## monoclinic NaBiCl4 in C2/m, No. 12
PET-OMAD-S+D3(BJ) (machine-learned potential) results
lowest optical phonon frequency at Γ (imaginary shown as negative): 42.44 1/cm

## trigonal ZrTe2 in P-3m1, No. 164, free-standing 2D crystal, 2 layers
PW91 results
theoretical band gap: 0.0 eV

## tetragonal Zr2Au in I4/mmm, No. 139, Pt atom occupying an Au lattice site, 1 in 9
PBE results
substitution energy E_sub: -0.8 eV

## orthorhombic HfWCo2Si2 in Pmc2_1, No. 26
LDA results
remark: doubtful: it includes the strain energy of another functional's geometry
E_f: -0.7 eV atom⁻¹

## rhombohedral LuInO3 in R-3, No. 148
r2SCAN results
E_f: -2.8 eV atom⁻¹

## rhombohedral Al2NP in R-3m, No. 166, Si atom occupying a N lattice site, 1 in 7
revPBE results
electronic DOS in a window of about ±0.4 eV centered on the Fermi energy: 0.184 states/eV per atom

## hexagonal MgZnSe2 in P6_3mc, No. 186, (10-10) surface plane, 3.6 Å film
PBE+D3(BJ) results
remark: doubtful: it includes the strain energy of another functional's geometry
surface energy per unit area: 0.5 J/m2

## trigonal Al2Cu in P-3m1, No. 164, neutral Al antisite on the Cu site, 27-atom cell, Al-rich
PET-OMat-S (machine-learned potential) results
ΔEf: 0.2 eV

## monoclinic Ta2NbAl9 in C2/m, No. 12, neutral vacancy on the Al sublattice (site 2 of 4), 24-atom cell, from the pure elements
MS2 results
remark: doubtful: it includes the strain energy of another functional's geometry
ΔEf: 2.8 eV

## rhombohedral HgCdSeTe in R3m, No. 160
rVV10 results
theoretical ε(lowest unoccupied) − ε(highest occupied): 0.000 eV

## Ti3Ta3Al2C4 in P-3m1, neutral C vacancy (site 1 of 2), 48-atom cell, from the pure elements
r2SCAN results
remark: doubtful
ΔEf: 2.8 eV

## hexagonal BaLu2Zr in P-6m2, No. 187, (11-20) surface plane, 3.5 Å film
PET-OMAD-S (machine-learned potential) results
surface energy per unit area: 0.9 J/m2

## tetragonal NaLiCl2 in P4/mmm, No. 123, (110) surface plane, 10.7 Å film
PBE results
ionization potential: 6.7 eV

## PtAs2 in P-3m1
PBE results
electronic DOS in a window of about ±0.2 eV centered on the Fermi energy: 0.460 states/eV per atom
mean Fermi speed: 10.12 10⁵ m/s

## orthorhombic SrCaGe in Pnma, No. 62, (001) surface plane, 4.6 Å film
PBEsol+D3(BJ) results
electron affinity (EA): 0.5 eV

## trigonal NiCuAl in P3m1, No. 156
PBE results
electronic DOS in a window of about ±0.4 eV centered on the Fermi energy: 0.596 states/eV per atom

## Sb2Se3, free-standing 2D crystal
PBEsol results
ionization potential: 5.4 eV

## RbKRhF6 in F-43m, neutral Rb vacancy, 36-atom cell, from the pure elements
SevenNet-0 (machine-learned potential) results
ΔEf: 5.2 eV

## monoclinic FeNiCl4 in C2/m, No. 12
rev-vdW-DF2 results
maximum atom-resolved spin moment: 3.543 μ_B

## rhombohedral TlGaSeTe in R3m, No. 160, free-standing 2D crystal, 1 layer
PBEsol results
remark: doubtful
WF: 4.6 eV

## tetragonal CaCdSn4Cu2O8 in I4mm, No. 107
LDA results
remark: doubtful
electronic DOS in a window of about ±0.4 eV centered on the Fermi energy: 0.237 states/eV per atom

## orthorhombic Ge2Si3 in Imm2, No. 44, neutral vacancy on the Si sublattice (site 3 of 6), 30-atom cell, Ge-rich
MACE-MPA-0 (machine-learned potential) results
ΔEf: 2.4 eV

## cubic Zn3CdS4 in P-43m, No. 215
PBEsol0 results
theoretical band gap: 3.4 eV
observed: Cd0.25Zn0.75S (alloy, P63mc): band gap 3.2 eV (film, optical absorption)

## monoclinic Al6PAs5 in Pm, No. 6, neutral vacancy on the Al sublattice (site 2 of 6), 24-atom cell
MS2 results
theoretical largest Eg near the Fermi energy: 1.237 eV
theoretical ε(lowest unoccupied) − ε(highest occupied): 0.000 eV

## LaCuSb2 in P4/nmm
PBEsol results
length of lattice vector a: 4.342 angstrom
length of lattice vector c: 10.19 angstrom
observed: a = 4.367, c = 10.373 Å (295 K, powder XRD with Si standard)

## Sn3PtSe8 in P-3m1, neutral Pt-on-Sn antisite (site 2 of 2), 36-atom cell
rev-vdW-DF2 results
average outward displacement of the defect's nearest neighbors: -0.207 angstrom
max. displacement of host atoms: 0.207 angstrom

## cubic Gd2O3 in Ia-3, No. 206, neutral Li interstitial defect, 40-atom cell, Gd-rich
r2SCAN results
remark: doubtful: it includes the strain energy of another functional's geometry
ΔEf: 1.3 eV

## rhombohedral GeSe in R3m, No. 160, free-standing 2D crystal, 3 layers
rev-vdW-DF2 results
mean nearest-neighbor separation: 2.584 angstrom
thickness excluding van der Waals radii: 9.222 angstrom
mean interlayer distance: 3.913 angstrom

## orthorhombic Au2InSn in Pmn2_1, No. 31, (100) surface plane, 4.0 Å film
r2SCAN results
WF: 4.3 eV

## PbSnSe2 in P4/nmm, (100) surface, 4.3 Å film
PBE results
theoretical lowest direct bandgap: 1.452 eV

## orthorhombic Hf3TiO8 in Immm, No. 71
MACE-MPA-0 (machine-learned potential) results
mixing energy relative to TiO2 and HfO2 in the P42/mnm structure: 21.47 meV per atom

## Sc2Pt3Si2 in Pbam, (010) surface, 8.7 Å film
PBE results
surface energy per unit area: 1.8 J/m2